{"compound": "CoCl2", "system": "2D form, +2.4% biaxial strain in its plane", "method": "PET-OMat-S (machine-learned potential)", "remark": "without LO-TO splitting", "maximum zone-center phonon frequency (no LO-TO splitting) [1/cm]": 235}
{"compound": "orthorhombic SiO2", "space_group": "#33", "system": "+1.5% biaxial strain in the (001) plane", "method": "DFT-PBE", "remark": "doubtful", "harmonic mean of the directional hole effective masses [m₀]": 2.045}
{"compound": "TiSiC2", "space_group": "P3m1", "system": "-1% uniaxial strain along [0001]", "method": "DFT-PBE", "volume [A^3/atom]": 12}
{"compound": "monoclinic Li2GaAlO4", "space_group": "#7", "system": "+3% biaxial strain in the (001) plane", "method": "HSE06@PBE", "calculated bandgap energy [eV]": 5.7}
{"compound": "tetragonal GaAlBi2", "space_group": "#115", "system": "-1% uniaxial strain along [001]", "method": "DFT (LDA)", "elastic strain energy [meV/atom]": 0.409, "uniaxial normal stress (compression negative) [GPa]": -0.442}
{"compound": "hexagonal Ca3VCAs2", "space_group": "#187", "method": "DFT-PBEsol", "volume [A^3/atom]": 22}
{"compound": "Mn2Sb2Te5", "space_group": "P-3m1", "system": "+0.75% uniaxial strain along [11-20]", "method": "PBE+D3(BJ)", "density of states within about 0.2 eV of the Fermi energy [states/eV per atom]": 0.274, "spin polarization P close to the Fermi level [%]": 12.35, "maximum local spin moment [μB]": 4.131, "elastic strain energy [meV/atom]": 0.188, "uniaxial normal stress (compression negative) [GPa]": 0.370}
{"compound": "trigonal MgCdZnO3", "space_group": "#156", "system": "+1.5% uniaxial strain along [0001]", "method": "PET-OMAD-S (machine-learned potential)", "volume [A^3/atom]": 13}
{"compound": "rhombohedral Pb2SeTe", "space_group": "#166", "method": "DFT-PBEsol", "calculated direct band gap [eV]": 0.551, "experiment": "PbSe0.5Te0.5 (alloy, Fm-3m): band gap 0.3 eV (300 K, optical gap)"}
{"compound": "tetragonal TaNbN", "space_group": "#129", "system": "-0.8% uniaxial strain along [110]", "method": "SevenNet-0 (machine-learned potential)", "volume [A^3/atom]": 13}
{"compound": "Pb4SSe2Te", "space_group": "C2/m", "system": "+1% uniaxial strain along [010]", "method": "hybrid DFT (HSE06)", "calculated direct band gap [eV]": 0.832}
{"compound": "TiO2-II", "space_group": "Pbcn", "method": "PET-MAD-S 1.6 (machine-learned potential)", "lowest ω_opt(Γ) (< 0 if imaginary) [1/cm]": 126.7}
{"compound": "hexagonal Ba3S2Se", "space_group": "#187", "method": "SCAN", "remark": "without LO-TO splitting", "maximum zone-center phonon frequency (no LO-TO splitting) [1/cm]": 234}
{"compound": "CsCl-type CsI", "space_group": "Pm-3m", "system": "at 3 GPa", "method": "HSE06@PBE", "calculated bandgap energy [eV]": 4.8, "experiment": "CsI (Pm-3m) at ambient pressure: band gap 6.2 eV"}
{"compound": "Sn4S2Se3Te3", "space_group": "P3m1", "method": "r2SCAN+D3(BJ)", "density of states within about 0.4 eV of the Fermi energy [states/eV per atom]": 0.209}
{"compound": "In2Ga3P3As2", "space_group": "Cm", "method": "PET-OMAD-S+D3(BJ) (machine-learned potential)", "elastic-constant Debye temperature T_D [K]": 307.9}
{"compound": "trigonal Mo2PtSe2Te4", "space_group": "#156", "method": "DFT-PBEsol", "remark": "doubtful: it includes the strain energy of another functional's geometry", "formation energy per atom [eV atom⁻¹]": -0.2}
{"compound": "BiSbSe3", "space_group": "Pnma", "method": "PET-OMat-S+D3(BJ) (machine-learned potential)", "volume [A^3/atom]": 27}
{"compound": "half-Heusler LiInSn", "method": "DFT-PBE", "unit cell dimension a [Å]": 6.778, "density [g/cm³]": 5.128, "mean nearest-neighbour (NN) spacing [Å]": 2.935, "experiment": "a = 6.676 Å (diffraction)"}
{"compound": "rhombohedral Lu2Te3", "space_group": "#167", "method": "TPSS", "remark": "doubtful: the result may have an error that comes from the set-up or the analysis", "harmonic mean of the directional hole effective masses [m₀]": 0.184}
{"compound": "orthorhombic HfF2I2", "space_group": "#65", "system": "at 0.5 GPa", "method": "vdW-DF-C09", "volume [A^3/atom]": 30}
{"compound": "rhombohedral Bi2FeAlO6", "space_group": "#146", "system": "+2% biaxial strain in the (0001) plane", "method": "DFT (r2SCAN)", "remark": "not the ground state; doubtful", "harmonic mean of the directional hole effective masses [m₀]": 2.131}
{"compound": "Ba3WS6", "space_group": "Fm-3m", "method": "DFT (r2SCAN)", "formation energy per atom [eV atom⁻¹]": -1.5}
{"compound": "Fe", "space_group": "Fm-3m", "method": "SCAN", "remark": "doubtful", "density of states within about 0.2 eV of the Fermi energy [states/eV per atom]": 1.536, "⟨v_F⟩ [10⁵ m/s]": 3.845}